Within r2SCAN, Sr₃Al₂O₅Cl₂ (I4/mmm, no. 139) (ISPIN = 1) is found to have a ΔE_f of -3.14 eV per atom. Li7Sn2 (Cmmm) was studied in PBE, where its atomic volume equals 17.8 Å^3/atom. In experiments on it, the volume is 17.84 Å³/atom (diffraction). Within HSE06, Si3O5F2 (Ama2) is found to have a calculated min. direct gap of 7.92 eV. Within PBE, Mg4V4B6O5 (R-3m) is found to have a modulus of rigidity (G) of 134 GPa and an elastic modulus of 330 GPa.